Simulation summary

2H-silicon carbide, Hᵢ× defect, 48 atoms per supercell by DFT (PBEsol) => calculated widest gap near the Fermi level 1.802 eV, calculated gap between filled and empty levels 0.000 eV; vs observed: undoped SiC (2H, P63mc): band gap = 3.3 eV
ordered In₀.₈Al₀.₂As₀.₄Sb₀.₆ (010) (Cm), film 8.9 angstroms in thickness by DFT (PBEsol) => mean distance to the nearest neighbour 2.624 Å, distance between the film's outermost nuclei 7.513 Å, shortest distance between two atoms 2.436 Å
Al₂InP₂As (100) (Imm2), film 6.0 angstroms in thickness by DFT (PBEsol) => surface energy 0.86 J/m2
tantalum vanadium carbide Ta₂VC₃ (I4/mmm), (110) surface, film 6.5 angstroms in thickness by DFT (PBE) (remark: doubtful: the k-mesh, or the interpolation on it, may be too coarse) => density of states within about 0.2 eV of the Fermi level 0.519 states/eV per atom
Al₆AsP₂Sb₃ (P31m) by PW91 (remark: doubtful: the gap is so narrow that the bands may be inverted) => hole mass (harmonic mean over directions) 0.246 m_e
D03 GaFe₃ (110) (Fm-3m), film 4.0 angstroms in thickness by DFT (r2SCAN) => work function 4.48 eV
Sc2InN3 (Immm), (010) surface, 9.1 Å film by DFT (PBE) (remark: doubtful: it includes the strain energy of another functional's geometry) => surface energy 0.97 J/m2
ordered Cd₀.₂₅Hg₀.₂₅Mg₀.₂₅Zn₀.₂₅Se (Aem2) by DFT (PBE) => hole mass (harmonic mean over directions) 0.189 m_e, energy of mixing from CdHgZn2Se4 and CdHgMg2Se4 in the Pmm2 structure 0.709 meV/atom
ordered Hf₀.₅Ti₀.₅Si₂ (110) (F222), film 8.4 angstroms in thickness by DFT (PBE) => density of states within about 0.2 eV of the Fermi level 0.605 states/eV per atom
L12 Ir₃Nb (111), film 9.1 angstroms in thickness by PET-OMAD-S (machine-learned potential) => surface energy 2.57 J/m2
ordered Zr₀.₂₅Ti₀.₇₅O₂ (Cm), Zr_Ti× defect (site 2 of 3), 36 atoms per supercell by DFT (PBE) => calculated widest gap near the Fermi level 2.403 eV, calculated gap between filled and empty levels 2.403 eV
Al₂B₃N₅ (Cm), Vac_N× defect (site 5 of 5), 30 atoms per supercell by r2SCAN+rVV10 => net spin moment of the cell 1 μB, largest spin moment on one atom 0.141 μB
beta-indium monoselenide (P6₃/mmc), two-dimensional (2D) nanosheet, number of layers: 3 by r2SCAN+D3(BJ)-ATM => electron affinity 4.50 eV; vs observed: InSe (layered, R3m): electron affinity = 4.45 eV (few layers)
rock salt hafnium carbide, Zr_Hf defect, substituted fraction x = 1/16 by DFT (PBE) (remark: doubtful: it includes the strain energy of another functional's geometry) => substitution energy 0.21 eV
indium aluminum selenide InAlSe₃ (R3c) by DFT (PBEsol) (remark: doubtful: the gap is so narrow that the bands may be inverted) => mean electron effective mass 0.05 m_e
fluorite-type CuAl₂ (110) (Fm-3m), film 10.2 angstroms in thickness by PBE+D3 (remark: doubtful) => density of states within about 0.2 eV of the Fermi level 0.316 states/eV per atom